Computed values

[MS2] Mg2GeTiO6 (Cc) (remark: doubtful: it includes the strain energy of another functional's geometry): formation energy = -2.53 eV atom⁻¹
[r2SCAN] Y2Se2HI (Pmm2) (remark: doubtful: it includes the strain energy of another functional's geometry): formation energy = -1.72 eV atom⁻¹
[r2SCAN] WSnTe4 (P3m1) (remark: doubtful: it includes the strain energy of another functional's geometry): formation energy = 0.09 eV atom⁻¹
[PBEsol] EuPbSeTe (R3m): formation energy = -1.14 eV atom⁻¹
[PBE+U] CuFePO4 (Pnma): formation energy = -1.89 eV atom⁻¹
[SCAN] ordered W0.75Mo0.25SeTe (P3m1) (remark: doubtful: it includes the strain energy of another functional's geometry): formation energy = -0.29 eV atom⁻¹
[vdW-DF-C09] ordered Ge0.5Si0.5O2 (C2), 12% unlike-species pairs, C2 ordering (remark: doubtful: it includes the strain energy of another functional's geometry): formation energy = -2.11 eV atom⁻¹
[revPBE] cubic perovskite ScLaO3 (Pm-3m): formation energy = -3.30 eV atom⁻¹
[PBE+U] BaFe2Mn2O8 (R-3): formation energy = -1.96 eV atom⁻¹
[PBE] ordered Cd0.25Zn0.75O (Cm), 46% unlike-species pairs, P1 ordering (remark: doubtful: it includes the strain energy of another functional's geometry): formation energy = -1.29 eV atom⁻¹
[AM05] PtNiGeSi (P21/m) (remark: doubtful: it includes the strain energy of another functional's geometry): formation energy = -0.56 eV atom⁻¹
[PBEsol] Hf2Zr2NbN5 (Cm): formation energy = -1.84 eV atom⁻¹
[PBE] ordered ScRuGe0.5Si0.5 (Pmn21): formation energy = -0.79 eV atom⁻¹
[r2SCAN] Li2TaVO6 (R3) (remark: doubtful: it includes the strain energy of another functional's geometry): formation energy = -2.71 eV atom⁻¹
[vdW-DF-cx] beta-BiI, initial space group C2/m, form 1 (remark: doubtful: it includes the strain energy of another functional's geometry): formation energy = -0.51 eV atom⁻¹; vs observed: formation enthalpy -13.33 kcal/mol (298 K)
[LAK] Ag2MgPb (P63/mmc): formation energy = 0.17 eV atom⁻¹
[PBE] BaSrMn2O6 (P-6m2), spins ferromagnetic: formation energy = -2.25 eV atom⁻¹
[PET-OMAD-S (machine-learned potential)] Cd3HgSe4 (R3m): formation energy = -0.47 eV atom⁻¹
[PBE] PtPdIn2 (C2/m): formation energy = -0.32 eV atom⁻¹
[PBEsol] NbMoS4, freestanding sheet: formation energy = -1.03 eV atom⁻¹
[LDA] Ba2NiCl4I2 (I4/mmm) (remark: doubtful: it includes the strain energy of another functional's geometry): formation energy = -1.80 eV atom⁻¹
[PBEsol] CuFe (P-6m2): formation energy = 0.17 eV atom⁻¹; vs observed: CuFe (alloy, Fm-3m): formation enthalpy 25.99 kJ/mol (DSC heat of decomposition into Fe and Cu)
[MACE-MPA-0 (machine-learned potential)] Ta3Sn (Pm-3n): formation energy = -0.07 eV atom⁻¹
[AM05] GaAlO3 (R3c): formation energy = -2.44 eV atom⁻¹